DFT results

According to WC, Cu2InGaSe4 (space group I-4) has a V/N of 24 Å3/atom.
According to LDA, La₆Pb₃O₂ (space group I4/mmm, No. 139) has a V/N of 28 Å3/atom.
According to r²SCAN+rVV10+SOC, Rh₃AsP (space group I2₁2₁2₁, No. 24) (+0.8% biaxial strain parallel to (100)) has a V/N of 15 Å3/atom.
According to PBEsol, Ge₅SSeTe₃ (space group Cm, No. 8) (-1% biaxial strain parallel to (001)) has a V/N of 24 Å3/atom.
At the r²SCAN+D3(BJ)-ATM+SOC level, Be₃Zn₃TeSe₅ (space group Cm, No. 8) shows a V/N of 21 Å3/atom.
At the r²SCAN+rVV10 level, ScCoNiB₂ (space group I4̄m2, No. 119) shows a V/N of 10 Å3/atom.
According to SevenNet-0 (machine-learned potential), rutile-type IrO₂ (ε_[100] = -1%, uniaxial) has a V/N of 11 Å3/atom. In experiments on unstrained IrO2 (P42/mnm), the volume is 10.68 Å³/atom (diffraction).
At the GFN1-xTB (tight binding) level, InGaN₂ (space group R3m, No. 160) shows a V/N of 15 Å3/atom.
At the optB88-vdW level, Pd₂Au₂Al (space group I4/mmm, No. 139) shows a V/N of 16 Å3/atom.
At the r²SCAN+D3(BJ)-ATM+SOC level, WMoSi₂ (space group Imm2, No. 44) shows a V/N of 15 Å3/atom.
At the PBEsol level, AlO (space group Imm2, No. 44) shows a V/N of 15 Å3/atom.
According to r2SCAN, SrGa₄O₇ (space group C2/c, No. 15) (ε_[001] = +1.6%, uniaxial) has a V/N of 14 Å3/atom. In the lab, unstrained SrGa4O7 (C2/c) shows a volume of 14.11 Å³/atom (diffraction).
According to PBEsol, Al₂B₄N₃P₃ (space group C222, No. 21) (ε_[100] = +3%, uniaxial) has a V/N of 10 Å3/atom.
At the LDA level, Mg₂PtAuSb₂ (space group P4̄m2, No. 115) shows a V/N of 21 Å3/atom.
At the WC level, infinite-layer LaNiO₂ (-3% biaxial strain parallel to (100)) shows a V/N of 12 Å3/atom.
According to Stillinger-Weber (force field), Zn₄SSe₃ (space group Cm, No. 8) has a V/N of 22 Å3/atom.
According to PBEsol, Ga₇P₅As₂ (space group R3m, No. 160) has a V/N of 21 Å3/atom.
According to HSE06, LaYGaSi (space group F4̄3m, No. 216) has a V/N of 24 Å3/atom.
At the PET-OMAD-S (machine-learned potential) level, Mg₂CdHgS₂Se₂ (space group Pmm2, No. 25) shows a V/N of 25 Å3/atom.
At the LDA level, cubic Cs2NaAlF6 (space group Fm-3m) (-2% biaxial strain in the (001) plane) shows a V/N of 15 Å3/atom. In experiments on unstrained Cs2NaAlF6 (R-3m), the volume is 16.42 Å³/atom (diffraction).
At the SevenNet-l3i5 (machine-learned potential) level, RuPtP (space group F4̄3m, No. 216) shows a V/N of 15 Å3/atom.
At the r2SCAN level, VNbP₂ (space group Pmc2₁, No. 26) shows a V/N of 15 Å3/atom.
At the LDA level, K₃WS₄ (space group I4̄3m, No. 217) shows a V/N of 25 Å3/atom.
At the r2SCAN level, Ca₁₀CuAg (space group I4/mmm, No. 139) shows a V/N of 36 Å3/atom.